Boltzmann equation in r²SCAN, with Be's mass set to 24.3 run on Be2Ge2As3P [C2, monoclinic], temperature: 300, mass of: Be, mass: 24.3 finished: coherence fraction κC/(κP + κC) at 300 K from r2SCAN BTE calculations with one element's mass modified = 0.00 %, r2SCAN BTE 4ph share of heat-carrying phonon scattering at T = 300 K with mass substitution on one element = 5.0 %, phonon mean free path at 50% cumulative lattice thermal conductivity at 300 K (BTE, r2SCAN, one element's mass changed) = 259.3 nm, lattice thermal conductivity along the a axis at 300 K from the Boltzmann transport equation in r2SCAN with the atomic mass of one element changed = 34.72 W m-1 K-1, phonon thermal conductivity along the b axis at T = 300 K from r²SCAN Boltzmann transport calculations with the mass of one atomic species modified = 36.24 W m-1 K-1, κL along c at 300 K (r2SCAN BTE, mass of one atomic species changed) = 34.86 W m-1 K-1
HSE run on Bi2CdO2Se2 [P-4m2] finished: computed energy band gap = 1.59 eV
HSE run on RbZnScTe3 [Cmcm, orthorhombic] finished: computed energy band gap = 1.72 eV
r²SCAN run on Na2UTeO7 [Ama2], temperature: 900, carriers: electrons, doping: 19 finished: AMSET peak σS² along the most favourable axis divided by σS² along the least favourable axis at equal n-type doping and 900 K = 2.0, maximum n-type thermoelectric figure of merit at 900 K for an assumed κL = 0.00, conduction-band deformation potential = 1.1 eV, ε_inf specified in the AMSET settings = 3.7, zero-frequency dielectric constant ε(0) given to AMSET = 12.8, effective polar-optical-phonon (POP) energy = 53 meV
r²SCAN+D4 run on Sc4SbTe3 [P63/mmc, hexagonal] finished: modulus of rigidity (G) = 41 GPa, Young's modulus of elasticity = 103 GPa
r²SCAN+rVV10 run on pyroxene-type BiGaO3 finished: modulus of rigidity (G) = 45 GPa, Young's modulus of elasticity = 117 GPa
r²SCAN run on ZnTeO3 [Pbca] finished: formation energy = -1.33 eV per atom; vs experimental value: formation enthalpy -717.4 kJ/mol (crystalline)
r²SCAN run on PbSn3O8 [P3221, trigonal] finished: formation energy = -1.24 eV per atom
HSE06+D3 run on Al2Se3 [R-3m, rhombohedral] finished: V/N = 20.3 A^3/atom; vs experimental value: Al2Se3 (Cc): volume 24.63 Å³/atom (diffraction)
r²SCAN0 run on Ba2Sn3O8 [C2/m] finished: ion-clamped dielectric constant = 3.24, wavenumber of the lowest optical phonon at the Γ point = 97 cm⁻¹, maximum zone-center phonon frequency with LO-TO splitting = 666 cm⁻¹
r²SCAN, with independent particles run on Mn2FeAl3 [P4/mmm, tetragonal] finished: 248 nm k value of the film = 2.17, film refractive index at 248 nm = 2.33
r²SCAN run on Y4Ga2O [I4/mmm] finished: V/N = 23.1 A^3/atom
r²SCAN+rVV10 run on Tm2Hg(210) slab [Pnma, orthorhombic] finished: work function φ = 3.76 eV
r²SCAN run on SrHfP2 [R-3m, rhombohedral] finished: phonon mean free path at 50% cumulative lattice thermal conductivity at 300 K (BTE, r2SCAN) = 27.3 nm, 4-phonon to total scattering rate ratio for heat-carrying modes (phonon BTE, r2SCAN, 300 K) = 8.0 %, increase in κL from natural abundance to isotopically pure at 300 K in r2SCAN = 1.51 %
r²SCAN+U run on LN-type ZnTiO3 finished: density = 5.21 g/cm3, formation energy with respect to competing phases = 37 meV/atom; vs experimental value: ZnTiO3 (R-3): density 5.16 g/cm³
r²SCAN+rVV10, with independent particles run on Ba7Tl3O2 [Cmmm, orthorhombic] finished: 248 nm k value of the film = 1.65, film refractive index at 248 nm = 1.08
r²SCAN run on LaCu3S3 [R-3, rhombohedral] finished: magnetization M = 0.00 μ_B/atom
r²SCAN run on BaGe5 [Imma, orthorhombic] finished: magnetization M = 0.00 μ_B/atom
r²SCAN with the gap of HSE06, with independent particles run on PbTi2O5 [C2, monoclinic] finished: largest principal refractive index in the long-wavelength limit = 2.38, oscillator energy in the single-oscillator model of refractive index dispersion = 7.0 eV
HSE run on C4H6N10 [P21/c, monoclinic] finished: magnetization M = 0.00 μ_B/atom
vdW-DF-cx run on SiSe [Cmc21, orthorhombic] finished: formation energy = -0.26 eV per atom
MPB, on r²SCAN with the gap of HSE06 run on Ga2AlN3 [Imm2, orthorhombic] finished: minimum pitch between two waveguides at 532 nm = 788 nm
r²SCAN+rVV10 run on YO [R-3m, rhombohedral] finished: magnetization M = 0.00 μ_B/atom
r²SCAN+rVV10 run on Cu2AlBSe4(103) slab [I-4, tetragonal] finished: surface formation energy = 0.69 J m-2
strained cells' levels (r²SCAN, without spin-orbit coupling) run on monazite-type LaVO4, temperature: 900, bands: hse06, carriers: electrons, doping: 19 finished: conduction-band deformation potential = 1.0 eV
r²SCAN run on LaAlGe [I41md, tetragonal] finished: magnetization M = 0.00 μ_B/atom
Eliashberg theory (on r²SCAN's linear response, with PBEsol's spin-orbit correction) run on Nb5Bi [Cmmm, orthorhombic] finished: Sommerfeld coefficient γ (r2SCAN, SOC-corrected where applicable) = 14.21 mJ/(mol K²), anisotropic Eliashberg Tc with the r2SCAN functional (incl. SOC correction, if any) = 1.4 K, dimensionless e-ph coupling constant = 0.51, isotropic Eliashberg Tc = 1.4 K, r2SCAN Fermi-surface spread of the superconducting gap Δk, including any spin-orbit correction = 48 %, clean-limit London penetration depth (r2SCAN, with any spin-orbit correction) = 69 nm
r²SCAN run on BaMg2UN4 [Fmm2], (311) surface (remark: may be polar) finished: surface formation energy = 0.74 J m-2
G₀W₀@r²SCAN run on Ti2B3 [Cmcm, orthorhombic] finished: G0W0 quasiparticle lifetime of electrons 2 eV above the Fermi level = 10.5 fs, inelastic mean free path of electrons at 2 eV from one-shot GW = 4.2 nm, inelastic mean free path of electrons at 5 eV from one-shot GW = 0.5 nm, G0W0 hole lifetime at 2 eV = 8.7 fs, hot-hole inelastic mean free path λh at 2 eV from one-shot GW = 2.8 nm
r²SCANh run on Ag2MgSiTe4 [I-42m] finished: magnetization M = 0.00 μ_B/atom
r²SCAN+rVV10 run on Ge2TeS2 [Cc] finished: formation energy = -0.11 eV per atom
Slack's formula on r²SCAN+D3's elastic constants run on SbSeI [Pnma] finished: lattice thermal conductivity at 300 K from the Slack model = 0.7 W m-1 K-1